Relaxed structures from a DFT study of InSb (F-43m) with Si on 3.12% of the Sb sites (4.5×10²⁰ cm⁻³); periodic array of neutral dopants, at the undoped r2SCAN+rVV10 lattice

They can include metastable forms, forms that only their symmetry keeps from distorting, and reference structures, such as a clean host or a free molecule. Many lattices were held, and may come from another functional.

A doped cell (32 In, 31 Sb and 1 Si atoms), relaxed in r2SCAN on the undoped crystal's lattice:
64
Lattice="13.0415 0 0 0 13.0415 0 0 0 13.0415" pbc="T T T"
In 6.533 0.009 0.017
In 13.039 0.003 0.022
In 3.244 3.254 0.017
In 9.782 3.26 0.023
In 6.522 6.52 0.004
In 13.033 6.509 0.017
In 3.258 9.784 0.004
In 9.787 9.798 0.018
Sb 4.89 4.888 1.637
Sb 1.625 8.154 1.637
Sb 8.154 8.152 1.637
Sb 4.888 11.417 1.637
Sb 8.184 1.607 1.667
Sb 1.595 1.656 1.667
Sb 11.435 4.858 1.667
Sb 11.386 11.447 1.668
In 3.24 0.002 3.264
In 6.537 3.26 3.263
In 3.247 6.509 3.271
In 9.782 6.504 3.264
In 6.534 9.796 3.271
In 13.04 9.802 3.264
In 9.912 0.135 3.399
In 12.909 3.131 3.398
Sb 4.889 1.631 4.892
Si 11.407 1.636 4.898
Sb 1.597 4.86 4.871
Sb 8.18 4.862 4.914
Sb 4.888 8.155 4.893
Sb 11.411 8.153 4.892
Sb 1.593 11.449 4.918
Sb 8.183 11.446 4.871
In 12.906 0.136 6.396
In 9.905 3.137 6.396
In 6.537 0.002 6.522
In 3.242 3.26 6.522
In 6.531 6.511 6.514
In 13.039 6.504 6.522
In 3.243 9.799 6.515
In 9.782 9.801 6.522
Sb 1.597 1.609 8.122
Sb 8.181 1.655 8.122
Sb 4.889 4.888 8.149
Sb 11.387 4.861 8.123
Sb 1.624 8.152 8.149
Sb 8.155 8.153 8.149
Sb 4.889 11.417 8.149
Sb 11.433 11.445 8.122
In 3.247 0.01 9.772
In 9.781 0.003 9.766
In 6.532 3.253 9.773
In 13.039 3.261 9.765
In 3.257 6.52 9.78
In 9.789 6.511 9.773
In 6.522 9.784 9.78
In 13.033 9.795 9.771
Sb 4.888 1.632 11.417
Sb 11.411 1.632 11.414
Sb 1.624 4.889 11.413
Sb 8.155 4.887 11.416
Sb 4.89 8.152 11.413
Sb 11.411 8.154 11.416
Sb 1.625 11.417 11.416
Sb 8.153 11.417 11.413
